Calculated properties

antifluorite rubidium sulphide, -1% biaxial strain in the (001) plane
functional: HSE06@PBE
calculated E<sub>gap</sub>: 2.91 eV

CoCu<sub>3</sub> (space group Pmmm)
functional: EAM (force field)
bulk modulus K: 131 GPa

Tl2ClI, sheet, +6% biaxial strain in its plane
functional: DFT (LDA)
remark: without LO-TO splitting
highest-frequency Γ mode without LO–TO splitting: 173 cm^-1

GeTaCSn (space group P3m1)
functional: DFT-PBE
N(E) within ~0.4 eV of E<sub>F</sub>: 0.477 states/eV per atom

Cu3Au-type TiZn<sub>3</sub>
functional: SevenNet-0 (machine-learned potential)
longitudinal wave velocity of the polycrystalline aggregate: 4.511 km s⁻¹
S-wave velocity of the polycrystalline material: 1.875 km s⁻¹
Debye temperature from elastic constants: 255.2 K

layered perovskite KLaO<sub>4</sub>Ti, +1.6% biaxial strain in the (001) plane
functional: SevenNet-0 (machine-learned potential)
volume per atom: 14.8 Å3/atom
observed: unstrained KLaO4Ti (P4/nmm): volume = 14.20 Å³/atom (298 K, diffraction)

naquite (iron monosilicide)
functional: CHGNet 0.3.0 (machine-learned potential)
minimum optical phonon frequency ω<sub>min</sub> at the Γ point (imaginary modes negative): 70.36 cm^-1

ordered Mg<sub>0.5</sub>Zn<sub>0.5</sub>O (space group P3m1), -1% uniaxial strain along [1-100]
functional: DFT-PBE
unit-cell parameter a: 3.278 Å
c-axis length: 5.224 Å
density: 4.127 g cm⁻³
⟨d<sub>NN</sub>⟩: 1.992 Å
shortest Zn–neighbor distance in the first coordination shell: 2.006 Å
longest center-to-vertex distance in the Zn coordination polyhedron: 2.008 Å

Co<sub>2</sub>Ge<sub>4</sub>InLa<sub>4</sub> (space group C2/m)
functional: DFT-PBE
magnetic moment per atom: 0.15 μB/atom

ordered NiGe<sub>0.5</sub>Si<sub>0.5</sub> (space group Pmc2<sub>1</sub>)
functional: MACE-MPA-0 (machine-learned potential)
volume per atom: 12.9 Å3/atom

AuPd (space group R-3m), +2.4% biaxial strain in the (0001) plane, other dimensions held
functional: DFT-PBE
minimum optical phonon frequency ω<sub>min</sub> at the Γ point (imaginary modes negative): 77.27 cm^-1

CoMn<sub>4</sub>O<sub>8</sub>V (space group P-1)
functional: PBE+U
volume per atom: 11.8 Å3/atom

AgMn<sub>6</sub>Ni (space group P4/mmm)
functional: MACE-MPA-0 (machine-learned potential)
minimum optical phonon frequency ω<sub>min</sub> at the Γ point (imaginary modes negative): 97.47 cm^-1

rocksalt niobium monocarbide
functional: optB88-vdW
C<sub>44</sub>: 161.9 GPa
Poisson's ratio (Voigt–Reuss–Hill average): 0.230
longitudinal wave velocity of the polycrystalline aggregate: 8.574 km s⁻¹
S-wave velocity of the polycrystalline material: 5.079 km s⁻¹
Debye temperature from elastic constants: 743.1 K
observed: C44 = 150 GPa (rock salt, single crystal), Poisson's ratio = 0.22 (cubic, 293 K), Debye temperature = 790 K (calorimetric, T³ term of the low-temperature heat capacity)

titania (space group Fd-3m), +3% biaxial strain in the (001) plane, other dimensions held
functional: DFT-PBE
total (electronic + ionic) dielectric constant: 9.5
observed: unstrained TiO2 (phase not stated): static permittivity = 100 (same at 1 MHz)

HfPtS2Se2, sheet
functional: hybrid DFT (HSE06)
CBM depth below vacuum: 4.73 eV

CdZnTe2 (space group R3m), -3.6% biaxial strain in the (0001) plane, other dimensions held
functional: DFT-PBE
harmonic average of the effective mass of holes over crystal directions: 0.177 m₀
energy difference ΔE with respect to the unstrained lattice: 26.98 meV atom⁻¹
mean in-plane stress (negative in compression): -3.784 GPa

AlB<sub>2</sub>Ga<sub>3</sub>N<sub>6</sub> (space group Cm), at 12 GPa
functional: DFT-PBEsol
longest center-to-vertex distance in the N coordination polyhedron: 2.012 Å
relative change in volume ΔV/V<sub>0</sub>: -4.772 %

ordered PdGe<sub>0.5</sub>Si<sub>0.5</sub> (space group Pmc2<sub>1</sub>), +3% biaxial strain in the (001) plane, other dimensions held
functional: DFT-PBEsol
N(E) within ~0.2 eV of E<sub>F</sub>: 0.281 states/eV per atom
energy difference ΔE with respect to the unstrained lattice: 26.80 meV atom⁻¹
mean in-plane stress (negative in compression): 8.763 GPa

phenacite-type germanium(IV) nitride
functional: revPBE
calculated smallest valence-to-conduction band gap at the same k-point: 1.493 eV

Co<sub>3</sub>Eu<sub>4</sub>Ga<sub>16</sub> (space group P4/mmm)
functional: PBE+U
volume per atom: 18.7 Å3/atom

Co3Ni4Ge4 (space group P3m1)
functional: DFT-PBEsol
volume per atom: 11.9 Å3/atom

Cs<sub>4</sub>F<sub>12</sub>HgNi<sub>3</sub> (space group Cmmm)
functional: PBE+U
highest spin moment of any atom: 1.850 μ_B

SbFeNi2O6 (space group R3), -1% biaxial strain in the (0001) plane
functional: DFT-PBE
remark: doubtful
magnetic moment per atom: 0.50 μB/atom

ScInN2 (space group R-3m), -1.5% uniaxial strain along [0001]
functional: SevenNet-0 (machine-learned potential)
volume per atom: 12.1 Å3/atom

CrRu<sub>3</sub>Si<sub>4</sub> (space group R3)
functional: PET-OMat-S (machine-learned potential)
shear modulus (VRH average): 92.96 GPa
Hill-averaged Young's modulus: 240.2 GPa
C<sub>11</sub>: 348.9 GPa
C<sub>12</sub>: 135.6 GPa
C<sub>13</sub>: 106.2 GPa
C<sub>33</sub>: 339.4 GPa

AgInPCl (space group P3m1)
functional: DFT-PBEsol
conduction-band effective mass: 0.12 m₀

KBiHf2O6 (space group Amm2), +2.4% biaxial strain in the (001) plane
functional: DFT-PBE
remark: doubtful
conduction-band effective mass: 1.14 m₀

zincblende aluminum arsenide, +0.75% uniaxial strain along [111]
functional: MACE-MPA-0 (machine-learned potential)
volume per atom: 23.5 Å3/atom
observed: unstrained AlAs (F-43m): volume = 22.67 Å³/atom (diffraction)

AlMnY (space group P4/nmm)
functional: DFT-PBEsol
bulk modulus K: 79 GPa

ordered Ge<sub>0.5</sub>Si<sub>2.5</sub>N<sub>4</sub> (space group I-4), -3% uniaxial strain along [110], other dimensions held
functional: DFT-PBEsol
calculated smallest valence-to-conduction band gap at the same k-point: 3.792 eV

FeSi-type ruthenium monosilicide (space group P2<sub>1</sub>3), -0.75% uniaxial strain along [001]
functional: DFT-PBE
volume per atom: 13.3 Å3/atom